Relaxed structures from a DFT study of vanadium (V, which isn't a vacancy) on Mg's site in MgF2 (P42/mnm)

They can include metastable forms and reference structures, such as a clean host or a free molecule. Learned potentials proposed many of the starting structures, and made any amorphous part.

A periodic cell (F52Mg25V, charge +3), relaxed in r2SCAN with forces of up to 0.19 eV/Å left:
78
Lattice="9.2388 0 -3.0447 0 4.6194 -9.1341 4.6194 9.2388 0" pbc="T T T"
F 8.375 5.484 -10.854
Mg 6.792 7.058 -10.65
F 10.192 8.255 -10.678
F 10.174 12.941 -10.68
F 8.405 10.058 -10.623
Mg 11.441 11.459 -10.563
F 6.059 6.003 -9.172
F 10.614 5.978 -9.217
F 7.884 7.746 -9.173
F 7.837 12.456 -9.155
F 12.476 12.502 -9.205
Mg 4.657 4.612 -9.143
F 1.278 5.89 -9.138
F 3.195 7.824 -9.148
Mg 9.298 9.127 -9.109
Mg 4.593 9.28 -9.149
F 10.635 10.592 -9.057
F 6.021 10.687 -9.144
Mg 9.243 4.614 -8.942
F 5.491 12.992 -7.813
F 3.678 5.528 -7.668
F 5.526 8.35 -7.672
F 12.974 10.205 -7.672
F 5.528 3.704 -7.605
Mg 6.924 6.936 -7.6
F 10.179 8.275 -7.574
F 8.389 10.055 -7.617
F 3.698 10.202 -7.647
Mg 7.086 11.431 -7.635
Mg 11.542 11.558 -7.58
F 8.293 5.5 -7.545
Mg 2.438 7.007 -7.543
Mg 4.655 9.274 -6.153
F 6.01 10.705 -6.156
F 3.169 3.26 -6.146
Mg 4.593 4.657 -6.116
F 5.997 6.04 -6.098
F 10.62 5.971 -6.142
F 7.867 7.817 -6.082
Mg 9.27 9.201 -6.063
F 7.852 3.154 -6.022
Mg 9.208 4.584 -6.025
F 3.242 7.887 -6.036
F 10.693 10.598 -6.032
Mg 2.322 2.299 -4.598
F 5.474 3.804 -4.562
F 3.684 5.584 -4.605
Mg 2.312 6.929 -4.567
Mg 6.94 6.921 -4.579
Mg 11.425 6.851 -4.635
F 5.571 8.357 -4.635
F 8.334 10.152 -4.573
Mg 6.777 2.428 -4.544
F 0.89 3.651 -4.502
F 10.166 3.656 -4.532
F 8.337 5.508 -4.506
F 10.184 8.33 -4.51
F 8.369 0.865 -4.363
Mg 4.624 9.24 -3.234
F 3.23 3.265 -3.121
Mg 4.565 4.732 -3.069
F 1.388 1.354 -2.972
F 6.024 1.403 -3.024
F 7.842 3.171 -3.035
Mg 9.271 4.577 -3.03
F 10.668 6.033 -3.031
F 5.979 6.112 -3.006
F 3.249 7.878 -2.961
F 7.804 7.855 -3.007
F 12.585 7.965 -3.035
Mg 9.206 9.245 -3.036
Mg 2.423 2.399 -1.615
F 5.458 3.8 -1.556
F 3.689 0.916 -1.498
F 3.67 5.602 -1.5
Mg 7.072 6.799 -1.528
F 5.484 8.373 -1.326
V 0.001 0.001 -0.003

A periodic cell (F52Mg25V, charge +1, atomic moments summing to 1.9 μB), relaxed in r2SCAN with forces of up to 0.20 eV/Å left:
78
Lattice="9.2388 0 -3.0447 0 4.6194 -9.1341 4.6194 9.2388 0" pbc="T T T"
F 8.339 5.519 -10.668
Mg 6.891 6.966 -10.651
F 10.164 8.311 -10.665
F 10.157 12.946 -10.664
F 8.349 10.126 -10.646
Mg 11.514 11.517 -10.62
F 10.635 6.011 -9.152
V 0.003 4.62 -9.131
Mg 4.633 4.615 -9.135
Mg 9.241 4.617 -9.066
F 1.378 5.993 -9.137
F 6.03 6.014 -9.143
F 3.209 7.829 -9.137
F 7.852 7.816 -9.143
Mg 4.615 9.244 -9.139
Mg 9.256 9.207 -9.126
F 10.636 10.624 -9.111
F 6.013 10.661 -9.138
F 7.831 12.463 -9.139
F 12.461 12.466 -9.147
F 0.906 3.716 -7.623
F 5.528 3.707 -7.608
F 3.702 5.531 -7.628
F 8.32 5.522 -7.592
Mg 6.929 6.932 -7.606
Mg 2.351 6.956 -7.582
F 5.53 8.335 -7.629
F 10.159 8.313 -7.603
F 8.345 10.126 -7.614
F 3.705 10.161 -7.625
F 12.954 10.164 -7.63
Mg 6.976 11.512 -7.614
Mg 11.545 11.552 -7.602
F 3.209 3.232 -6.104
F 7.846 3.203 -6.072
Mg 4.614 4.631 -6.094
Mg 9.232 4.61 -6.071
F 6.014 6.024 -6.091
F 10.633 6.005 -6.105
F 7.849 7.833 -6.086
F 3.23 7.852 -6.074
Mg 4.63 9.248 -6.107
Mg 9.249 9.226 -6.085
F 10.654 10.625 -6.074
F 6.017 10.654 -6.107
Mg 2.317 2.305 -4.577
Mg 6.887 2.346 -4.565
F 5.518 3.732 -4.564
F 10.158 3.696 -4.553
F 3.704 5.544 -4.575
Mg 2.312 6.929 -4.567
Mg 6.935 6.926 -4.572
Mg 11.511 6.9 -4.597
F 5.543 8.335 -4.587
F 10.161 8.327 -4.551
F 12.958 10.14 -4.555
F 8.335 10.15 -4.57
F 0.909 3.693 -4.548
F 8.333 5.522 -4.549
F 3.227 3.233 -3.067
Mg 4.607 4.65 -3.053
Mg 4.623 9.24 -3.113
F 1.402 1.391 -3.031
F 6.032 1.395 -3.039
F 7.85 3.197 -3.041
Mg 9.248 4.613 -3.039
F 6.01 6.043 -3.034
F 10.654 6.029 -3.041
F 3.228 7.846 -3.025
F 7.832 7.843 -3.035
F 12.485 7.865 -3.042
Mg 9.23 9.242 -3.044
Mg 2.349 2.341 -1.558
F 3.706 0.912 -1.515
F 5.513 3.732 -1.532
F 3.698 5.547 -1.513
Mg 6.972 6.892 -1.527
F 5.523 8.339 -1.509

A periodic cell (F52Mg25V, charge -1, atomic moments summing to 3.1 μB), relaxed in r2SCAN:
78
Lattice="9.2388 0 -3.0447 0 4.6194 -9.1341 4.6194 9.2388 0" pbc="T T T"
F 8.338 10.136 -10.653
Mg 6.91 6.944 -10.644
F 10.154 8.327 -10.647
Mg 11.527 11.53 -10.642
F 10.144 12.944 -10.646
F 8.292 5.566 -10.537
Mg 4.613 4.625 -9.133
Mg 9.235 4.623 -9.095
F 5.993 6.037 -9.119
F 10.647 6.022 -9.127
F 1.461 6.075 -9.135
F 3.237 7.856 -9.134
F 7.821 7.86 -9.119
Mg 9.239 9.229 -9.127
Mg 4.624 9.255 -9.135
F 6.025 10.649 -9.135
F 10.632 10.629 -9.121
F 7.837 12.459 -9.134
F 12.453 12.453 -9.128
F 5.527 3.711 -7.615
F 3.711 5.533 -7.604
F 8.324 5.534 -7.587
Mg 2.331 6.948 -7.6
Mg 6.924 6.933 -7.606
F 5.53 8.337 -7.613
F 10.15 8.324 -7.608
F 8.336 10.145 -7.608
F 3.707 10.151 -7.609
F 12.95 10.153 -7.627
Mg 6.946 11.54 -7.607
Mg 11.546 11.549 -7.609
F 0.936 3.686 -7.517
F 3.235 3.213 -6.084
F 7.829 3.23 -6.093
Mg 4.622 4.62 -6.091
Mg 9.238 4.613 -6.081
F 6.019 6.018 -6.088
F 10.635 6.01 -6.098
F 3.227 7.848 -6.08
F 7.844 7.84 -6.09
Mg 4.625 9.245 -6.098
Mg 9.241 9.237 -6.088
F 6.034 10.628 -6.085
F 10.627 10.644 -6.095
F 12.927 10.172 -4.661
Mg 2.318 2.308 -4.569
Mg 6.917 2.318 -4.572
F 0.913 3.703 -4.551
F 5.527 3.712 -4.57
F 10.156 3.706 -4.569
F 3.713 5.533 -4.571
F 8.333 5.521 -4.565
Mg 2.312 6.929 -4.566
Mg 6.939 6.925 -4.572
Mg 11.532 6.91 -4.578
F 5.538 8.324 -4.591
F 10.152 8.325 -4.574
F 8.337 10.146 -4.564
F 1.41 1.405 -3.051
F 3.231 3.228 -3.058
Mg 4.624 4.628 -3.051
F 6.042 5.998 -3.06
F 3.216 7.835 -3.051
F 7.87 7.82 -3.06
Mg 4.628 9.234 -3.082
F 6.025 1.398 -3.045
F 7.838 3.209 -3.043
Mg 9.239 4.602 -3.043
F 10.626 6.001 -3.044
F 12.401 7.783 -3.043
Mg 9.25 9.233 -3.045
F 5.572 8.291 -1.641
F 3.719 0.914 -1.531
Mg 2.336 2.327 -1.536
F 5.525 3.721 -1.525
F 3.708 5.53 -1.531
Mg 6.953 6.913 -1.535
V 0.002 -0.001 0

A periodic cell (F52Mg25V, atomic moments summing to 2.8 μB), relaxed in r2SCAN with forces of up to 0.12 eV/Å left:
78
Lattice="9.2388 0 -3.0447 0 4.6194 -9.1341 4.6194 9.2388 0" pbc="T T T"
F 8.334 10.135 -10.652
F 8.302 5.554 -10.562
Mg 6.912 6.941 -10.645
F 10.153 8.326 -10.649
Mg 11.526 11.527 -10.643
F 10.142 12.943 -10.648
V 0.002 4.619 -9.134
Mg 4.614 4.624 -9.132
Mg 9.239 4.619 -9.094
F 6.004 6.029 -9.124
F 10.645 6.023 -9.133
F 1.464 6.075 -9.135
F 7.831 7.847 -9.125
F 3.24 7.858 -9.135
Mg 9.24 9.227 -9.129
Mg 4.626 9.256 -9.135
F 10.63 10.63 -9.123
F 6.023 10.654 -9.136
F 7.832 12.461 -9.134
F 12.45 12.457 -9.132
F 5.525 3.71 -7.615
F 3.714 5.535 -7.605
F 8.325 5.533 -7.593
Mg 6.926 6.932 -7.607
Mg 2.335 6.951 -7.6
F 5.535 8.338 -7.616
F 10.151 8.323 -7.608
F 8.333 10.141 -7.612
F 3.709 10.151 -7.609
F 12.949 10.155 -7.63
Mg 6.948 11.537 -7.603
Mg 11.544 11.551 -7.611
F 0.937 3.683 -7.517
F 3.237 3.213 -6.083
F 7.827 3.231 -6.095
Mg 4.623 4.621 -6.09
Mg 9.236 4.614 -6.081
F 6.019 6.019 -6.089
F 10.634 6.01 -6.099
F 3.229 7.847 -6.079
F 7.843 7.838 -6.089
Mg 4.628 9.243 -6.098
Mg 9.24 9.236 -6.089
F 6.036 10.626 -6.084
F 10.626 10.644 -6.095
F 12.926 10.174 -4.661
Mg 2.319 2.307 -4.568
Mg 6.915 2.32 -4.575
F 5.53 3.716 -4.566
F 10.154 3.706 -4.569
F 3.712 5.534 -4.57
F 8.328 5.52 -4.562
Mg 2.312 6.929 -4.567
Mg 6.937 6.926 -4.571
Mg 11.527 6.906 -4.578
F 5.538 8.325 -4.586
F 10.149 8.323 -4.572
F 8.338 10.147 -4.563
F 0.914 3.702 -4.549
F 3.233 3.227 -3.056
F 6.032 6.01 -3.053
F 7.859 7.828 -3.053
Mg 4.624 9.239 -3.084
F 1.413 1.401 -3.046
F 6.03 1.397 -3.044
F 7.84 3.203 -3.042
Mg 4.623 4.63 -3.05
Mg 9.237 4.602 -3.043
F 10.623 6 -3.043
F 3.218 7.834 -3.045
F 12.399 7.783 -3.044
Mg 9.249 9.234 -3.045
F 5.561 8.303 -1.616
F 3.721 0.915 -1.53
Mg 2.337 2.331 -1.535
F 5.529 3.723 -1.526
F 3.71 5.531 -1.529
Mg 6.951 6.916 -1.534

A periodic cell (F52Mg25V, charge +2, atomic moments summing to 1 μB), relaxed in r2SCAN:
78
Lattice="9.2388 0 -3.0447 0 4.6194 -9.1341 4.6194 9.2388 0" pbc="T T T"
F 8.367 5.488 -10.758
Mg 6.852 7 -10.657
F 10.177 8.287 -10.673
F 10.17 12.944 -10.675
F 8.376 10.104 -10.636
Mg 11.471 11.48 -10.58
F 6.05 6.004 -9.159
F 10.63 6.003 -9.182
F 7.866 7.78 -9.16
F 12.461 12.475 -9.171
V 0.002 4.619 -9.134
Mg 4.647 4.613 -9.137
F 1.293 5.91 -9.136
F 3.191 7.817 -9.143
Mg 9.268 9.17 -9.115
Mg 4.606 9.255 -9.142
F 10.631 10.605 -9.077
F 6.01 10.673 -9.141
F 7.832 12.466 -9.146
Mg 9.239 4.616 -9.029
F 5.496 12.987 -7.716
F 5.529 3.704 -7.606
F 3.688 5.532 -7.649
F 8.309 5.508 -7.582
Mg 6.927 6.931 -7.603
Mg 2.398 6.989 -7.551
F 5.522 8.336 -7.645
F 10.163 8.293 -7.589
F 8.358 10.098 -7.614
F 3.699 10.18 -7.637
F 12.968 10.181 -7.639
Mg 7.019 11.482 -7.629
Mg 11.546 11.553 -7.586
F 3.184 3.251 -6.128
Mg 4.606 4.641 -6.104
Mg 9.219 4.595 -6.057
F 6.008 6.03 -6.094
F 10.626 5.983 -6.129
F 7.856 7.827 -6.084
Mg 9.257 9.216 -6.074
Mg 4.644 9.262 -6.121
F 10.679 10.606 -6.051
F 6.009 10.683 -6.133
F 7.854 3.174 -6.045
F 3.237 7.875 -6.05
Mg 2.316 2.304 -4.592
F 5.504 3.759 -4.564
F 3.7 5.564 -4.589
Mg 2.312 6.929 -4.567
Mg 6.936 6.926 -4.575
Mg 11.465 6.868 -4.627
F 5.555 8.349 -4.597
F 8.333 10.153 -4.572
F 8.367 0.87 -4.463
Mg 6.844 2.376 -4.55
F 0.895 3.676 -4.54
F 10.163 3.677 -4.541
F 8.341 5.521 -4.533
F 10.175 8.325 -4.529
F 3.231 3.253 -3.101
Mg 4.595 4.688 -3.062
Mg 4.624 9.241 -3.15
F 1.402 1.382 -3.007
F 6.03 1.391 -3.032
F 7.853 3.184 -3.037
Mg 9.257 4.603 -3.036
F 10.672 6.04 -3.036
F 5.997 6.077 -3.019
F 3.233 7.855 -2.996
F 7.813 7.854 -3.019
F 12.57 7.948 -3.042
Mg 9.216 9.244 -3.041
Mg 2.391 2.377 -1.599
F 3.693 0.914 -1.503
F 5.487 3.754 -1.542
F 3.686 5.57 -1.505
Mg 7.011 6.857 -1.521
F 5.495 8.37 -1.42

A periodic cell (F128Mg63V, charge +3), relaxed in r2SCAN with forces of up to 0.12 eV/Å left:
192
Lattice="-9.2388 -9.2388 0 9.2388 -9.2388 0 0 -9.2388 12.1788" pbc="T T T"
F -1.378 -15.319 0.003
Mg 0.005 -13.849 0.002
F -3.224 -12.466 0.002
F 1.422 -12.494 0.002
F 6.057 -12.419 0.002
F 3.25 -10.663 0.002
F -6.074 -10.617 0.001
F -1.403 -10.649 0.001
Mg -4.601 -9.237 0.002
Mg 0 -9.24 0.002
Mg 4.601 -9.243 0.002
V 9.239 -9.24 0.004
F -7.967 -7.971 0.003
F 6.074 -7.862 0.002
F -3.25 -7.816 0.002
F 1.404 -7.831 0.002
F -6.057 -6.062 0.001
F -1.422 -5.986 0.002
F 3.224 -6.013 0.001
Mg -4.619 -4.62 0.002
Mg -0.004 -4.631 0.001
Mg 4.619 -4.62 0.002
F 1.378 -3.16 0.001
F -1.271 -1.271 0.001
F -0.862 -17.616 1.332
F -8.377 -10.103 1.332
Mg -2.413 -16.069 1.529
F 0.905 -14.842 1.499
F -3.74 -14.739 1.522
F -5.5 -12.979 1.522
F -0.921 -12.994 1.522
F 3.724 -12.966 1.528
Mg -6.826 -11.649 1.528
Mg -2.308 -11.552 1.518
Mg 2.312 -11.554 1.521
F -3.746 -10.161 1.521
F 0.919 -10.159 1.505
F 5.596 -10.142 1.499
F -5.595 -8.337 1.499
F -0.919 -8.322 1.505
F 3.747 -8.318 1.521
Mg -2.311 -6.925 1.52
Mg 2.308 -6.927 1.518
F -3.724 -5.514 1.529
F 0.921 -5.485 1.52
F -0.905 -3.637 1.498
Mg 2.411 -16.073 1.621
Mg 6.828 -11.645 1.622
F -3.148 -17.117 3.014
F 1.36 -17.122 2.979
F -1.361 -15.336 3.014
F -3.225 -12.466 3.031
F 1.416 -12.494 3.026
F -7.878 -12.382 3.013
F 3.252 -10.657 3.027
F -6.09 -10.602 3.015
F -1.401 -10.644 3.025
F 7.878 -10.597 2.98
Mg -4.622 -9.24 3.05
Mg 0.001 -9.24 3.005
F -3.251 -7.823 3.026
F 1.401 -7.834 3.025
F -1.415 -5.986 3.026
F 3.225 -6.013 3.03
Mg -0.002 -4.611 3.049
F 3.227 -15.254 3.129
Mg -4.619 -13.859 3.069
Mg 0.002 -13.869 3.05
Mg 4.619 -13.86 3.087
F 6.011 -12.465 3.129
Mg 4.623 -9.24 3.05
Mg 0 -18.479 3.259
Mg -2.309 -11.551 4.542
F 0.92 -10.159 4.512
F -0.919 -8.321 4.513
Mg 2.31 -6.927 4.542
F 0.918 -19.396 4.646
F -0.918 -17.563 4.646
F 3.675 -17.586 4.559
Mg -2.318 -16.162 4.601
Mg 2.305 -16.175 4.628
F -3.702 -14.776 4.553
F 0.894 -14.807 4.559
F 5.531 -14.771 4.584
F -0.918 -12.97 4.555
F -5.536 -12.941 4.553
F 3.708 -12.949 4.585
F 8.344 -12.913 4.559
Mg -6.921 -11.557 4.601
Mg 2.315 -11.556 4.551
Mg 6.934 -11.543 4.63
F -3.727 -10.158 4.556
F 5.564 -10.133 4.558
F 3.728 -8.321 4.556
Mg -2.314 -6.924 4.551
F 0.918 -5.508 4.554
Mg 0.001 -9.24 5.984
F 1.399 -21.702 6.106
F -1.392 -19.871 6.12
F 3.225 -19.878 6.107
F -3.224 -17.08 6.107
F 1.391 -17.087 6.118
F -6.019 -15.259 6.062
F -1.398 -15.255 6.106
F 3.219 -15.26 6.12
Mg -4.619 -13.859 6.083
Mg 0 -13.859 6.091
Mg 4.619 -13.86 6.099
F -3.219 -12.458 6.062
F 1.399 -12.464 6.076
F 6.02 -12.46 6.12
F -1.391 -10.631 6.064
F 3.225 -10.639 6.075
Mg -4.619 -9.24 6.091
Mg 4.62 -9.24 6.091
F -3.224 -7.841 6.076
F 1.392 -7.848 6.062
F -1.398 -6.016 6.076
Mg 0 -4.62 6.091
Mg -0.001 -18.479 6.199
F 0.919 -10.157 7.535
F -0.918 -8.322 7.536
F -0.918 -22.211 7.627
Mg -2.31 -20.791 7.64
Mg 2.314 -20.794 7.631
F -3.728 -19.398 7.626
F -5.564 -17.586 7.624
F 3.728 -17.561 7.626
Mg -6.934 -16.176 7.553
Mg -2.314 -16.163 7.631
Mg 2.309 -16.168 7.64
Mg 6.921 -16.161 7.582
F -8.344 -14.806 7.623
F -3.707 -14.77 7.597
F 5.536 -14.777 7.629
F 0.918 -14.748 7.627
F -5.531 -12.948 7.598
F -0.894 -12.912 7.623
F 3.703 -12.942 7.629
Mg 2.319 -11.557 7.581
Mg -2.305 -11.543 7.554
F -3.674 -10.133 7.624
F 0.92 -19.398 7.669
F -0.92 -17.559 7.67
Mg 0.001 -9.24 8.922
Mg 0.003 -23.108 9.133
Mg -4.622 -18.479 9.132
Mg 4.623 -18.479 9.133
F -6.011 -15.254 9.052
Mg -4.619 -13.859 9.095
Mg -0.002 -13.85 9.132
Mg 4.619 -13.86 9.113
F -3.226 -12.465 9.053
F -3.224 -21.706 9.152
F 1.416 -21.733 9.156
F -1.401 -19.884 9.157
F 3.251 -19.895 9.156
Mg 0 -18.479 9.177
F -7.878 -17.122 9.203
F -3.252 -17.062 9.156
F 1.401 -17.074 9.157
F 6.091 -17.117 9.168
F 3.224 -15.253 9.151
F 7.879 -15.336 9.169
F -1.415 -15.225 9.156
F 1.361 -12.382 9.168
F -1.359 -10.597 9.203
F 3.148 -10.602 9.168
Mg -6.826 -16.073 10.56
Mg -2.411 -11.646 10.561
F 0.905 -24.082 10.684
F -0.921 -22.234 10.662
F 3.724 -22.204 10.654
Mg -2.308 -20.792 10.664
Mg 2.312 -20.793 10.662
F -3.747 -19.401 10.661
F 0.919 -19.397 10.677
F 5.596 -19.381 10.683
F -5.595 -17.577 10.683
F -0.919 -17.56 10.677
F 3.747 -17.558 10.661
Mg -2.312 -16.165 10.662
Mg 2.308 -16.167 10.664
Mg 6.826 -16.069 10.655
F -3.724 -14.753 10.654
F 0.921 -14.725 10.661
F 5.5 -14.74 10.66
F 3.74 -12.978 10.66
F -0.905 -12.877 10.683
Mg 2.412 -11.649 10.653
F 0.86 -10.1 10.849
F 8.377 -17.616 10.852

A periodic cell (F128Mg63V, charge +1, atomic moments summing to 1.9 μB), relaxed in r2SCAN:
192
Lattice="-9.2388 -9.2388 0 9.2388 -9.2388 0 0 -9.2388 12.1788" pbc="T T T"
F 1.399 -17.077 0
F -1.388 -15.29 -0.001
Mg 0.005 -13.857 0
F -3.223 -12.463 0
F 1.405 -12.468 -0.001
F -6.047 -10.627 0
F -1.401 -10.643 -0.001
F 3.227 -10.645 -0.001
Mg -4.613 -9.235 0
Mg 0 -9.239 0
Mg 4.613 -9.243 0
F 6.046 -7.851 -0.001
F -3.227 -7.834 0
F 1.401 -7.836 0
F -6.023 -6.025 0
F -1.405 -6.01 0
F 3.223 -6.015 0
Mg -4.62 -4.62 0
Mg -0.005 -4.622 -0.001
Mg 4.619 -4.62 0
F -3.217 -3.215 -0.001
F 1.387 -3.188 0
F -1.399 -1.402 -0.001
V 0 -0.001 0.001
F -0.895 -17.589 1.474
Mg -2.348 -16.131 1.526
Mg 2.341 -16.138 1.544
F -3.717 -14.762 1.518
F 0.91 -14.785 1.518
F -5.523 -12.956 1.518
F -0.918 -12.966 1.519
F 3.713 -12.955 1.524
Mg -6.891 -11.585 1.527
Mg -2.31 -11.551 1.52
Mg 2.311 -11.551 1.52
Mg 6.896 -11.58 1.544
F -3.724 -10.157 1.519
F 0.912 -10.152 1.515
F -8.346 -10.129 1.474
F 5.544 -10.149 1.517
F -5.545 -8.33 1.517
F -0.913 -8.327 1.516
F 3.723 -8.322 1.519
Mg -2.311 -6.927 1.521
Mg 2.309 -6.927 1.52
F -3.715 -5.525 1.524
F 0.917 -5.512 1.518
F -0.911 -3.693 1.518
F -3.194 -17.09 3.032
F 1.387 -17.091 3.024
F -1.388 -15.286 3.032
Mg 0.001 -13.861 3.046
F -3.223 -12.463 3.038
F 1.402 -12.467 3.037
F -7.851 -12.431 3.031
F -6.045 -10.627 3.032
F -1.401 -10.642 3.037
F 3.227 -10.642 3.037
F 7.85 -10.627 3.024
Mg -4.619 -9.239 3.046
Mg 0 -9.239 3.031
Mg 4.619 -9.239 3.045
F -3.227 -7.837 3.037
F 1.4 -7.837 3.037
F -1.402 -6.011 3.038
F 3.223 -6.016 3.039
Mg -0.001 -4.617 3.046
Mg -0.001 -18.479 3.119
F 3.22 -15.26 3.062
Mg -4.619 -13.859 3.052
Mg 4.619 -13.86 3.056
F 6.018 -12.459 3.061
F 0.912 -10.151 4.55
F 0.911 -19.39 4.583
F -0.912 -17.567 4.584
F 3.698 -17.574 4.562
Mg -2.314 -16.165 4.58
Mg 2.307 -16.172 4.582
F -3.707 -14.771 4.561
F 0.904 -14.78 4.563
F 5.529 -14.768 4.571
F -0.913 -12.956 4.562
F -5.531 -12.946 4.561
F 3.709 -12.949 4.57
F 8.334 -12.936 4.563
Mg -6.925 -11.553 4.579
Mg -2.311 -11.551 4.56
Mg 2.311 -11.551 4.56
Mg 6.931 -11.546 4.582
F -3.715 -10.153 4.562
F 5.54 -10.143 4.563
F -0.912 -8.327 4.55
F 3.716 -8.325 4.562
Mg -2.311 -6.928 4.56
Mg 2.31 -6.928 4.56
F 0.913 -5.522 4.562
F 1.399 -21.699 6.094
F -1.398 -19.875 6.095
F 3.22 -19.878 6.094
Mg 0 -18.478 6.122
F -3.22 -17.079 6.095
F 1.397 -17.081 6.096
F -6.02 -15.259 6.083
F -1.399 -15.258 6.094
F 3.218 -15.259 6.095
Mg -4.619 -13.858 6.086
Mg 0 -13.859 6.089
Mg 4.619 -13.859 6.092
F -3.219 -12.458 6.083
F 1.399 -12.459 6.084
F 6.019 -12.458 6.095
F -1.397 -10.636 6.082
F 3.22 -10.639 6.083
Mg -4.62 -9.239 6.089
Mg 0 -9.239 6.056
Mg 4.619 -9.239 6.089
F -3.221 -7.84 6.084
F 1.397 -7.842 6.083
F -1.4 -6.019 6.084
Mg 0 -4.62 6.089
F -0.914 -22.195 7.616
Mg -2.311 -20.789 7.618
Mg 2.311 -20.79 7.618
F -3.716 -19.392 7.616
F 0.912 -19.391 7.628
F -5.54 -17.574 7.615
F -0.913 -17.566 7.628
F 3.714 -17.565 7.616
Mg -6.931 -16.171 7.596
Mg -2.312 -16.166 7.619
Mg 2.31 -16.166 7.619
Mg 6.925 -16.164 7.599
F -8.335 -14.781 7.615
F -3.71 -14.768 7.608
F 0.913 -14.761 7.616
F 5.531 -14.771 7.617
F -5.53 -12.949 7.608
F -0.905 -12.937 7.615
F 3.706 -12.946 7.617
Mg 2.313 -11.552 7.598
Mg -2.307 -11.545 7.596
F 0.911 -10.15 7.594
F -3.699 -10.143 7.616
F -0.912 -8.328 7.595
Mg 0 -23.1 9.133
F -3.223 -21.701 9.139
F 1.401 -21.707 9.14
F -1.4 -19.88 9.141
F 3.227 -19.881 9.141
Mg -4.62 -18.478 9.133
Mg 0 -18.478 9.147
Mg 4.618 -18.478 9.132
F -3.227 -17.076 9.141
F 1.4 -17.076 9.141
F 6.044 -17.09 9.146
F -6.019 -15.258 9.117
F -1.402 -15.25 9.141
F 3.222 -15.255 9.14
F 7.85 -15.287 9.147
Mg -4.62 -13.858 9.122
Mg -0.001 -13.857 9.133
Mg 4.619 -13.858 9.126
F -3.22 -12.457 9.116
F 1.387 -12.431 9.146
F 3.193 -10.627 9.146
Mg 0.001 -9.239 9.058
F -7.85 -17.09 9.155
F -1.388 -10.626 9.155
Mg -6.897 -16.138 10.635
Mg -2.342 -11.58 10.634
F 0.91 -24.024 10.66
F -0.917 -22.206 10.66
F 3.714 -22.192 10.655
Mg -2.31 -20.79 10.658
Mg 2.31 -20.791 10.657
F -3.724 -19.396 10.659
F 0.913 -19.391 10.662
F 5.544 -19.387 10.661
F -5.544 -17.569 10.661
F -0.913 -17.565 10.663
F 3.724 -17.56 10.659
F 8.345 -17.588 10.704
Mg -2.311 -16.166 10.658
Mg 2.309 -16.166 10.658
Mg 6.89 -16.132 10.651
F -3.714 -14.763 10.654
F 0.917 -14.751 10.659
F 5.522 -14.762 10.66
F 3.716 -12.955 10.66
F -0.911 -12.932 10.66
Mg 2.348 -11.586 10.652
F 0.894 -10.128 10.704
